| crystal | space group | case | method | mean atomic volume [Å³/atom] | expt. |
|---|---|---|---|---|---|
| zinc-blende mercuric telluride | - | - | r2SCAN+D3(BJ) | 34.9 | volume 33.50 Å³/atom (diffraction) |
| palladium antimonide | #216 | - | DFT (r2SCAN) | 26.4 | PdSb (P63/mmc): volume 20.10 Å³/atom (diffraction) |
| Mo3Ag | #221 | - | DFT (LDA) | 15.0 | - |
| MgMnGe | #129 | -0.75% [001] uniaxial strain | PET-OMat-S (machine-learned potential) | 16.2 | unstrained MgMnGe (P4/nmm): volume 17.21 Å³/atom (diffraction) |
| ordered Ga0.5Al0.5As | #156 | - | GFN1-xTB (tight binding) | 22.8 | - |
| ordered In0.5Ga0.5As0.5Sb0.5 | #25 | - | PET-OMat-S (machine-learned potential) | 29.9 | - |
| 4H-silicon carbide | #186 | - | DFT (PBE) | 10.6 | SiC (24-layer polytype, R3m): volume 10.37 Å³/atom (diffraction) |
| NiHg | Pm-3m | - | DFT (PBEsol) | 14.8 | NiHg (P4/mmm): volume 13.99 Å³/atom (diffraction) |
| ZrSiO4 | F-43m | - | DFT (LDA) | 22.9 | ZrSiO4 (I41/amd): volume 10.90 Å³/atom (diffraction) |
| Mg3CdHgSSe4 | Pm | +2.4% biaxial strain in the (001) plane | MACE-MPA-0 (machine-learned potential) | 28.5 | - |
| Pb4SnTe5 | #139 | - | GFN1-xTB (tight binding) | 29.2 | - |
| Hg2PF | #160 | - | DFT (PBE) | 25.1 | - |
| TaNbN2 | P3m1 | - | vdW-DF-C09 | 12.9 | - |
| titanium dibromide | #225 | - | DFT (r2SCAN) | 25.0 | - |
| K2PtCl6-type rubidium hexachlorozirconate | - | - | BLYP | 33.4 | volume 29.29 Å³/atom (diffraction) |
| Cs2CuAlCl6 | #225 | - | DFT (PBE) | 25.8 | - |